* Nb<sub>2</sub>CN (R-3m), +2% equibiaxial strain in (10-10): AM05 density of states within about 0.2 eV of the Fermi energy 0.317 states/eV per atom, mean magnitude of the group velocity on the Fermi surface 7.077 10⁵ m/s, strain energy per atom 15.48 meV/atom, average in-plane stress (σ<sub>xx</sub> + σ<sub>yy</sub>)/2 (tensile > 0) 11.09 GPa
* BiRuO<sub>3</sub> (R3c), -1.2% equibiaxial strain in (0001): PET-OMAD-S (machine-learned potential) strain energy per atom 3.642 meV/atom, average in-plane stress (σ<sub>xx</sub> + σ<sub>yy</sub>)/2 (tensile > 0) -4.137 GPa
* WP2 (Pa-3): DFT-r2SCAN enthalpy of formation 0.38 eV atom⁻¹
* hafnium diselenide, freestanding sheet, in the unit cell of HfS<sub>2</sub>: HSE03 ionization energy 5.60 eV
* Fe<sub>2</sub>CoNi (Cmcm): DFT-PBEsol density of states within about 0.2 eV of the Fermi energy 0.900 states/eV per atom, spin polarisation near the Fermi level -63.77 %, max. atomic spin moment m<sub>s</sub> 2.631 μB
* nickel phosphorus trisulfide (C2/m): rev-vdW-DF2 cell length a 5.785 Å, unit-cell edge length b 10.02 Å, unit-cell edge length c 6.533 Å, density ρ 3.407 g/cc, average distance from each atom to its closest neighbor 2.124 Å, β (conventional cell) 107.0 ° [experimental value: a = 5.808, b = 10.095, c = 6.63 Å (powder X-ray diffraction, on the paper's own axes)]
* Zn<sub>3</sub>STe<sub>2</sub> (C222): Stillinger-Weber (force field) average volume per atom 25.5 Å³ per atom
* TiNb2N3 (I4/mmm): DFT-r2SCAN density of states within about 0.2 eV of the Fermi energy 0.469 states/eV per atom
* Ba3SnNb2O9 (P-3m1): DFT-PBEsol m<sub>h</sub>* (harmonic average over directions) 0.500 m_e
* hafnium silicate (P-3m1), under 0.5 GPa pressure: DFT-PBEsol m<sub>h</sub>* (harmonic average over directions) 1.334 m_e
* NiV2S4 (C2/m): revPBE enthalpy of formation -0.76 eV atom⁻¹
* GeSc<sub>4</sub>Te<sub>7</sub> (P-3m1): vdW-DF-cx conduction-band effective mass 0.63 m_e